Simulation summary

1. normal spinel MgAl2O4: DFT (PBEsol) single-crystal elastic constant C33 265 GPa, single-crystal elastic constant C44 142 GPa, single-crystal elastic constant C66 142 GPa [measured: C44 = 156.2 GPa (spinel, single crystal, 298 K, adiabatic, natural crystal disordered by heating, 23% inversion, resonance)]
2. B1 CsH: vdW-DF2 formation energy -0.31 eV per atom [measured: formation enthalpy = -55 kJ/mol]
3. Cs3Sb2Br9 (space group P-3m1), on the r2SCAN+rVV10 structure: r2SCANh calculated smallest valence-to-conduction band separation at the same k-point 2.47 eV [measured: optical gap = 2.3 eV (powder)]
4. stibiocolumbite (NbSbO4): DFT (PBEsol) length of lattice vector a 5.549 Å, b-axis lattice constant 4.922 Å, cell length c 11.813 Å [measured: a = 5.557, b = 4.932, c = 11.795 Å (diffraction, on the paper's own axes)]